Simulation summary

Within DFT (r2SCAN), monoclinic manganese thiochromite (MnCr2S4) (C2/m) is found to have a volume per atom of 17.8 Å³/atom. In experiments on MnCr2S4 (Fd-3m), the volume is 18.45 Å³/atom (diffraction).

Within r2SCAN+D4, triclinic AsCl2F7 (P1) is found to have a magnetization M of 0.00 μB per atom.

K8Ni2Se2Cl7 (I4/mmm) was studied in DFT (r2SCAN) (remark: the magnetic order is undecided), where its maximum atomic magnetic moment μ_max equals 0.92 μ_B, its J_s equals 0.05 T, its absolute value of the spin polarization at E_F equals 54 % and its energy of the lowest non-ferromagnetic order relative to the ferromagnetic state equals 0.0 meV per magnetic atom.

tetragonal Li-Zr-Rh-Pb compound LiZrRhPb (P4mm) was studied in DFT (r2SCAN), where its magnetization M equals 0.00 μB per atom.